Simulation summary

WC predicts that an Ir_Si center (site 1 of 2) in silica (Ibam, orthorhombic) (16.7% Ir substitution) has a theoretical ε(lowest unoccupied) − ε(highest occupied) of 0.426 eV.
DD-r2SCANH gives a Ba_Rb center in RbCaH2F (P4/mmm, tetragonal) (1 in every 6 substituted) (remark: doubtful) a total spin moment m_s of the cell of 0.000 μ_B and a largest atomic spin magnetic moment of 0.000 μ_B.
LDA predicts that the (11-20) surface of Li3AcBi2 intermetallic (P-3m1, trigonal) (9.5 Å thick) has an electron affinity of 3.26 eV.
HSE06 gives ordered GaP0.125As0.875 (Cm, monoclinic) a theoretical maximum gap around the Fermi energy of 1.464 eV and a theoretical ε(lowest unoccupied) − ε(highest occupied) of 1.464 eV.
LDA gives the (11-20) surface of CrMoCN (P3m1) (7.0 Å film) a workfunction of 4.54 eV.
r2SCAN predicts that the (001) surface of Ba6Mg2In (Fmmm) (9.1 Å film) has a mean NN distance of 3.627 Å, a slab thickness between the outermost nuclei of 6.113 Å and a shortest interatomic distance of 3.596 Å.
HSE06+D3 gives a 2D sheet of zirconium diselenide (P-6m2, hexagonal) (1 monolayer) a theoretical smallest valence-to-conduction band gap at the same k-point of 1.913 eV. When bulk ZrSe2 (P-3m1) is measured, the smallest direct gap is 1.61 eV.
PBEsol gives Cr6PdRh intermetallic (Pm-3, cubic) a V/N of 12.1 Å^3/atom.
HSE06 predicts that a neutral Li_i center in anti-CdCl2-type cesium oxide (36-atom supercell) has a theoretical maximum gap around the Fermi energy of 1.458 eV, a total spin moment m_s of the cell of 1 μ_B and a largest atomic spin magnetic moment of 0.014 μ_B. In experiments on undoped Cs2O (R-3m), the band gap is 1.65 eV (powder, 4.2 K, optical absorption).
HSE06 predicts that the (110) surface of PbHfO3 (C2/m) (7.5 Å film) has a surface energy γ of 0.46 J/m2.
r2SCAN predicts that TaTiRh2Cu8 intermetallic (P-4m2, tetragonal) has a V/N of 12.6 Å^3/atom.
r2SCAN gives a Se_As center (site 2 of 2) in Ga7P3As4 (R3, rhombohedral) (1 in every 8 substituted) a cell length a of 10.47 Å, a c lattice constant of 9.674 Å, a ⟨d_NN⟩ (dopant site, 4-fold coordination) of 2.553 Å and a volume change per atom of 1.259 %.